Calculated properties

formula  space group  system  theory  remark  volume per atom [A^3/atom]  experimental value
Cr5Ga2C3  R-3m  -  PBEsol  -  10.3  -
Br2 Cs1 H1  I4/mcm  -  r2SCAN  -  35.0  -
Hf1 Mg1 Rh4 Zn2  P4/mmm  P4/mmm order with 100% unlike pairs  r2SCAN  -  14.5  -
hexagonal nickel sulphide  -  -1.5% biaxial strain in the (0001) plane  PET-OMAD-S (machine-learned potential)  -  12.6  unstrained NiS (P63/mmc): volume = 13.71 Å³/atom (300 K, diffraction)
Ru2CoAl4  P4/mmm  -  r²SCAN-L  -  14.1  -
Ag1 Cu2 I4  P-42m  -  MACE-MPA-0 (machine-learned potential)  -  33.7  -
Ba3Nb2TiO9  P-3m1  -  PBEsol  -  13.2  -
NbS2 (niobium(IV) sulfide)  P6_3/mmc  started as P63/mmc  optPBE-vdW  -  19.9  -
K1 P1 Zn1  P-6m2  -  PET-MAD-S 1.6 (machine-learned potential)  -  24.1  K1 P1 Zn1 (P63/mmc): volume = 24.48 Å³/atom (diffraction)
Ag1 Ca2 Cl6 Li1  R3  at 0.5 GPa  HSE06  -  24.6  -
C2 Cu1 Sc2  C2/m  -2% uniaxial strain along [001]  r2SCAN  -  13.7  -
Ba2ZnBi2  Ibam  +1.2% uniaxial strain along [010]  PBEsol  -  36.6  unstrained Ba2ZnBi2 (Ibam): volume = 36.96 Å³/atom (200 K, diffraction)
Hf1 Se8 W2  P-3m1  -  r²SCAN+D3(BJ)  -  28.6  -
Pd2Ga  I4/mcm  -  PBEsol  -  14.8  Pd2Ga (Pnma): volume = 14.54 Å³/atom (diffraction)
Cu2 Mg1 S1 Se3 Si1  Cm  Cm order with 50% unlike pairs  SevenNet-l3i5 (machine-learned potential)  -  21.7  -
Hf1 O1 Se1  P4/nmm  -2.25% biaxial strain in the (110) plane  PBEsol  -  13.9  -
ZrGeO4  I41/a  -  PET-OMat-S (machine-learned potential)  -  10.8  volume = 10.41 Å³/atom (diffraction)
eta-AuSn4  Ccce  -  optB88-vdW  -  27.8  AuSn4 (Aea2): volume = 24.84 Å³/atom (diffraction)
Ag1 In2 P1  Cmcm  -  PET-OMAD-S (machine-learned potential)  doubtful: it relaxed to a cell whose proportions differ from the given one's by over 8%  21.1  -
Br2 H2 Si1  C2/c  at 6 GPa  rVV10  -  16.4  -
Au1 Pd1 Sn6  R-3  -  r2SCAN  -  24.9  -
Hg1 Pd2 Sc3  P4/mmm  -  PBEsol  -  18.6  -
Be2 Cu1 Sc1 Te4  Fmm2  -  PBEsol  -  25.6  -
C2 Pd1 Tb1  Amm2  -  r2SCAN  -  13.9  -
Na2 O6 Se1 Zr1  R-3  -1% biaxial strain in the (0001) plane  r2SCAN  -  10.9  -
Pb2 Pd9 Sn1  P-3m1  -  PET-OMat-S (machine-learned potential)  -  17.1  -
Nb2Fe3  I4/mmm  -  PBEsol  -  13.4  -
N2 Zr3  R-3c  -  r2SCAN  -  14.5  -
namansilite (NaMnSi2O6)  -  no spin  r2SCAN  -  10.1  NaMnSi2O6 (C2/c): volume = 10.60 Å³/atom (diffraction)
S1 Sb2 Te2  P2/m  +2% uniaxial strain along [010]  r²SCAN+rVV10  -  30.4  -
Ge1 Hf1 O3  Pm-3m  at 9 GPa  PBEsol  -  12.8  -
zinc-blende cadmium(II) selenide  -  -  r2SCAN  -  28.9  CdSe (P63mc): volume = 28.05 Å³/atom (diffraction)